Simulation summary

r2SCAN+rVV10 gives rosiaite-type NiSb<sub>2</sub>O<sub>6</sub> (remark: without LO-TO splitting) a top zone-centre optical mode of 671 1/cm. DFT-r2SCAN predicts that WMo<sub>2</sub>N<sub>3</sub> [C2/m] (C2/m order with 33% unlike pairs) has a N(E) within ~0.4 eV of E<sub>F</sub> of 0.443 states/eV per atom and an E − E(C2/m order, 50% unlike pairs) of 0.448 meV atom⁻¹. DFT-PBEsol gives InGaAlAs<sub>3</sub> [P3m1] a lowest ω<sub>opt</sub>(Γ) (< 0 if imaginary) of 43.59 1/cm. rigid-ion Morse (force field) gives ordered Sn<sub>0.5</sub>Si<sub>0.5</sub>O<sub>2</sub> [P2<sub>1</sub>] (remark: doubtful: it relaxed to a cell whose proportions differ from the given one's by over 8%; without LO-TO splitting) a top zone-centre optical mode of 1018 1/cm. PET-MAD-S 1.6 (machine-learned potential) gives YSc<sub>2</sub>AlN<sub>4</sub> [C2/m] an atomic volume of 12 Å³/atom. DFT-r2SCAN gives a 2D sheet of ordered PbS<sub>0.5</sub>Se<sub>0.5</sub> (+2% biaxial strain in its plane) a computed direct band gap of 1.768 eV. DFT-PBEsol predicts that Nb2AsP [Imm2] (-0.75% uniaxial strain along [001]) (remark: doubtful) has a N(E) within ~0.2 eV of E<sub>F</sub> of 0.169 states/eV per atom. PET-MAD-S 1.6 (machine-learned potential) predicts that Ge3S2Se [I4/mmm] has an atomic volume of 21 Å³/atom. rigid-ion Morse (force field) gives ordered ZrSn<sub>0.5</sub>Si<sub>0.5</sub>O<sub>4</sub> [I-4m2] (-1% biaxial strain in the (001) plane) an elastic strain energy of 3.587 meV atom⁻¹ and a mean in-plane normal stress in the tension-positive convention of -4.790 GPa. PBEsol+D3 gives ZnSnO<sub>2</sub> [P4mm] (remark: doubtful: it includes the strain energy of another functional's geometry) a heat of formation of -1.2 eV atom⁻¹. CHGNet 0.3.0 (machine-learned potential) predicts that Ba<sub>2</sub>FeNbO<sub>6</sub> [P4/mmm] (remark: not the ground state) has a lowest ω<sub>opt</sub>(Γ) (< 0 if imaginary) of -142.1 1/cm. DFT-PBE predicts that Sr<sub>2</sub>Bi<sub>2</sub>O<sub>5</sub> [P2<sub>1</sub>/c] (on the lattice of Ba2Bi2O5) has a mean nearest-neighbour distance of 2.239 Å and a mean bond length between the Sr site and its 5 nearest neighbours of 2.673 Å. optB88-vdW gives MoSnS4 [P-6m2] an atomic volume of 21 Å³/atom. DFT-PBE predicts that rutile-type FeF<sub>2</sub> (+1% uniaxial strain along [001], other dimensions held) (remark: without LO-TO splitting) has a top zone-centre optical mode of 461 1/cm. Measurements on unstrained FeF2 (P42/mnm) find a highest zone-centre phonon of 496 cm⁻¹ (polarized Raman scattering at room temperature). DFT-PBEsol predicts that rutile GeO<sub>2</sub> (-0.8% uniaxial strain along [100]) has a hole effective mass m<sub>h</sub>* harmonically averaged over directions of 1.322 m_e, an elastic strain energy of 0.369 meV atom⁻¹ and a uniaxial stress (+ tensile, − compressive) of -1.344 GPa. DFT-PBEsol predicts that ordered ZnSe<sub>0.8</sub>Te<sub>0.2</sub> [I-4m2] (+4.5% shear strain between [110] and [001]) has a computed direct band gap of 0.897 eV. PBE+U gives KMn<sub>3</sub>F<sub>7</sub> [Imma] a maximum spin magnetic moment on a single atom of 4.680 Bohr magnetons. DFT-HSE06 predicts that a 2D sheet of BiSbSe<sub>3</sub> (+4% biaxial strain in its plane) has a computed electronic band gap of 0.8 eV. DFT-r2SCAN gives ordered W<sub>0.5</sub>Mo<sub>0.5</sub>O<sub>3</sub> [Amm2] (+1.2% shear strain between [100] and [010]) a computed direct band gap of 1.509 eV. DFT-PBE gives ordered Zr<sub>0.5</sub>Ti<sub>0.5</sub>N [R-3m] (at 10 GPa) a relative change in volume ΔV/V<sub>0</sub> of -3.576 %. DFT-PBE gives Zr<sub>2</sub>Si<sub>6</sub>C<sub>5</sub>Ge<sub>3</sub> [P3m1] a density of 4.412 g/cc, a mean nearest-neighbour distance of 2.061 Å, a unit-cell edge length a of 3.273 Å, a c-axis length of 25.51 Å and an average Zr-site bond length (first coordination sphere) of 2.090 Å. DFT-PBE gives wurtzite AlAs [P63mc] a computed direct band gap of 1.774 eV. As measured, AlAs (F-43m) has a smallest direct gap of 3.02 eV (298 K, at zone centre). DFT-r2SCAN predicts that HT-clinoenstatite MgSiO<sub>3</sub> (+3% biaxial strain in the (001) plane) (remark: doubtful) has an elastic strain energy of 11.29 meV atom⁻¹. DFT-r2SCAN gives YSc<sub>3</sub>InN<sub>5</sub> [Imm2] (at 10 GPa) a computed electronic band gap of 1.0 eV.